With SevenNet-0 (machine-learned potential), we obtain for AgCo2Cu (P-6m2) a G_H of 48.32 GPa, an aggregate Young's modulus Y (VRH) of 130.5 GPa, an elastic stiffness coefficient c11 of 253.0 GPa, an elastic stiffness coefficient c12 of 156.0 GPa, an elastic stiffness coefficient c13 of 69.04 GPa and an elastic stiffness coefficient c33 of 232.1 GPa.

With MACE-MPA-0 (machine-learned potential), we obtain for Al4As5Ga4N3 (Pm) a G_H of 30.62 GPa and an aggregate Young's modulus Y (VRH) of 80.53 GPa.

Calculations on CdSSeZn (P3m1) with Stillinger-Weber (force field) yield a G_H of 37.62 GPa, an aggregate Young's modulus Y (VRH) of 95.21 GPa, an elastic stiffness coefficient c11 of 118.9 GPa, an elastic stiffness coefficient c12 of 41.91 GPa, an elastic stiffness coefficient c13 of 39.79 GPa and an elastic stiffness coefficient c33 of 128.6 GPa.

Calculations on CdCl2-type Br2Cd with PBE+D3(BJ) yield a G_H of 9.37 GPa, an aggregate Young's modulus Y (VRH) of 24.22 GPa, an elastic stiffness coefficient c11 of 48.11 GPa, an elastic stiffness coefficient c12 of 18.10 GPa and an elastic stiffness coefficient c13 of 9.40 GPa.

With PET-MAD-S 1.6 (machine-learned potential), we obtain for C2SiTi (P3m1) a G_H of 91.04 GPa, an aggregate Young's modulus Y (VRH) of 234.0 GPa, an elastic stiffness coefficient c11 of 334.8 GPa, an elastic stiffness coefficient c12 of 101.2 GPa, an elastic stiffness coefficient c13 of 101.1 GPa and an elastic stiffness coefficient c33 of 358.1 GPa.

Calculations on B2 AuZn with CHGNet 0.3.0 (machine-learned potential) yield a G_H of 3.24 GPa, an aggregate Young's modulus Y (VRH) of 9.61 GPa, an elastic stiffness coefficient c11 of 102.5 GPa, an elastic stiffness coefficient c12 of 102.0 GPa, an elastic stiffness coefficient c44 of 9.58 GPa and a Voigt-Reuss-Hill Poisson ratio ν_VRH of 0.484. Experiment gives AuZn (Pm-3m) a C11 of 147.4 GPa (single crystal, experiment), a C12 of 126.3 GPa (single crystal, ultrasonic pulse echo) and a C44 of 66.6 GPa (single crystal, 0 K, resonant ultrasound spectroscopy).

With GGA-PBEsol, we obtain for Ba2AlTaO6 (P4/mmm) a G_H of 114.4 GPa, an aggregate Young's modulus Y (VRH) of 280.9 GPa, an elastic stiffness coefficient c11 of 341.6 GPa, an elastic stiffness coefficient c12 of 105.6 GPa and an elastic stiffness coefficient c13 of 106.3 GPa.

With MACE-MPA-0 (machine-learned potential), we obtain for SmY (P63/mmc) (remark: not the ground state) a G_H of 25.28 GPa, an aggregate Young's modulus Y (VRH) of 62.79 GPa, an elastic stiffness coefficient c11 of 75.02 GPa, an elastic stiffness coefficient c12 of 25.08 GPa, an elastic stiffness coefficient c13 of 20.95 GPa and an elastic stiffness coefficient c33 of 81.16 GPa.

With GGA-PBE, we obtain for CsLiMoO4 (F-43m) a G_H of 11.83 GPa, an aggregate Young's modulus Y (VRH) of 31.58 GPa, an elastic stiffness coefficient c11 of 40.08 GPa, an elastic stiffness coefficient c12 of 27.66 GPa and an elastic stiffness coefficient c44 of 18.20 GPa.

Calculations on AlCuGa (Fmmm) with PET-MAD-S 1.6 (machine-learned potential) yield a G_H of 26.66 GPa and an aggregate Young's modulus Y (VRH) of 73.79 GPa.

With TPSS, we obtain for L12 MgAg3 (Pm-3m) a G_H of 33.68 GPa, an aggregate Young's modulus Y (VRH) of 89.78 GPa, an elastic stiffness coefficient c11 of 112.4 GPa, an elastic stiffness coefficient c12 of 78.10 GPa and an elastic stiffness coefficient c44 of 52.79 GPa.

Calculations on Al8Te2Se3S3 (P3m1) with MACE-MPA-0+D3(BJ) (machine-learned potential) yield a G_H of 14.40 GPa, an aggregate Young's modulus Y (VRH) of 36.47 GPa, an elastic stiffness coefficient c11 of 62.10 GPa, an elastic stiffness coefficient c12 of 20.78 GPa, an elastic stiffness coefficient c13 of 14.74 GPa and an elastic stiffness coefficient c33 of 28.50 GPa.

With Stillinger-Weber (force field), we obtain for HgS2Zn (P3m1) a G_H of 27.91 GPa, an aggregate Young's modulus Y (VRH) of 75.48 GPa, an elastic stiffness coefficient c11 of 129.2 GPa, an elastic stiffness coefficient c12 of 66.56 GPa, an elastic stiffness coefficient c13 of 61.99 GPa and an elastic stiffness coefficient c33 of 126.9 GPa.

With PET-MAD-S 1.6 (machine-learned potential), we obtain for LaB6 (Pm-3m) (on the lattice of YB6) a G_H of 115.6 GPa, an aggregate Young's modulus Y (VRH) of 279.4 GPa, an elastic stiffness coefficient c11 of 374.8 GPa, an elastic stiffness coefficient c12 of 51.89 GPa, an elastic stiffness coefficient c44 of 92.23 GPa and a Voigt-Reuss-Hill Poisson ratio ν_VRH of 0.208. In experiments on unstrained LaB6 (CaB6 type, Pm-3m), the Young's modulus is 479 GPa. In experiments on unstrained LaB6 (Pm-3m), the C11 is 474 GPa (single crystal, 200 K, ultrasonic), the C12 is 18.2 GPa (single crystal, 300 K, sound velocity), the C44 is 90.1 GPa (single crystal, 300 K, sound velocity) and the Poisson's ratio is 0.2.

With PET-OMat-S (machine-learned potential), we obtain for As2Ga6PSb3 (Pm) a G_H of 32.56 GPa, an aggregate Young's modulus Y (VRH) of 80.71 GPa, a Voigt-Reuss-Hill Poisson ratio ν_VRH of 0.239, an empirical-model Hv of 4.917 GPa, a longitudinal sound velocity v_l (polycrystalline) of 4.331 km/s and a transverse wave speed c_T in a polycrystalline solid of 2.535 km/s.

With DFT-LDA, we obtain for wurtzite AlAs (P63mc) a G_H of 38.99 GPa, an aggregate Young's modulus Y (VRH) of 99.77 GPa and an energy difference ΔE with respect to the P63/mmc phase of -177.6 meV per atom. When AlAs (F-43m) is measured, the shear modulus is 44 GPa and the Young's modulus is 116 GPa.